Calculated properties

Tl6WO12 (R-3) by r²SCAN => a-axis length 9.783 Å, unit-cell edge length c 9.416 Å, density 10.23 g/cm³, average nearest-neighbor distance 2.056 Å
Mo3InO9 (P6mm) by r²SCAN => a-axis length 7.281 Å, unit-cell edge length c 4.051 Å, density 4.881 g/cm³, average nearest-neighbor distance 1.886 Å, minimum distance from Mo to its nearest neighbors 1.711 Å, longest Mo–neighbour distance in the first coordination sphere 1.925 Å
BiSb3Te3 (R-3m) by r²SCAN+D3(BJ) => a-axis length 4.335 Å, unit-cell edge length c 84.77 Å, density 6.913 g/cm³, average nearest-neighbor distance 3.017 Å
YSc7N8 (R-3m) by r²SCAN => a-axis length 3.225 Å, unit-cell edge length c 63.19 Å, density 4.514 g/cm³, average nearest-neighbor distance 2.274 Å
Sb2Sc2Se3Te3 (R3m) by HSE06+D3 => a-axis length 4.040 Å, unit-cell edge length c 58.64 Å, density 5.729 g/cm³, average nearest-neighbor distance 2.826 Å, minimum distance from Se to its nearest neighbors 2.671 Å, longest Se–neighbour distance in the first coordination sphere 3.090 Å
UNiSb2 (P4/nmm) by GGA-PBEsol (remark: not the ground state) => a-axis length 4.298 Å, unit-cell edge length c 8.911 Å, density 10.90 g/cm³, average nearest-neighbor distance 2.793 Å; vs expt.: a = 4.322, c = 9.081 Å
MgZnO2 (R3m) by r²SCAN => a-axis length 3.225 Å, unit-cell edge length c 31.50 Å, density 4.272 g/cm³, average nearest-neighbor distance 1.969 Å
MgLa2GeO6 (R-3), -2% biaxial strain in the (0001) plane by HSE06 => a-axis length 5.404 Å, unit-cell edge length c 13.46 Å, density 6.892 g/cm³, average nearest-neighbor distance 1.995 Å, minimum distance from La to its nearest neighbors 2.406 Å, longest La–neighbour distance in the first coordination sphere 2.406 Å
Sc5HfN6 (C2/m), -1.5% uniaxial strain along [100] by r²SCAN => a-axis length 5.438 Å, unit cell dimension b 9.586 Å, unit-cell edge length c 5.524 Å, density 5.950 g/cm³, average nearest-neighbor distance 2.223 Å, minimum distance from Hf to its nearest neighbors 2.203 Å
Pt2Pd8MgInGe2 (I4/mmm), +2.4% biaxial strain in the (001) plane by r²SCAN => a-axis length 5.793 Å, unit-cell edge length c 13.56 Å, density 11.13 g/cm³, average nearest-neighbor distance 2.599 Å, minimum distance from In to its nearest neighbors 2.827 Å, longest In–neighbour distance in the first coordination sphere 2.897 Å
CuAg3Hg2Si2S8 (P1), at 0.5 GPa by HSE06 => a-axis length 6.524 Å, unit cell dimension b 6.882 Å, unit-cell edge length c 7.690 Å, density 5.295 g/cm³, average nearest-neighbor distance 2.266 Å, minimum distance from Si to its nearest neighbors 2.111 Å
BaSrY2O5 (P-1) by r²SCAN => a-axis length 6.471 Å, unit cell dimension b 6.523 Å, unit-cell edge length c 8.190 Å, density 5.335 g/cm³, average nearest-neighbor distance 2.321 Å, minimum distance from Y to its nearest neighbors 2.211 Å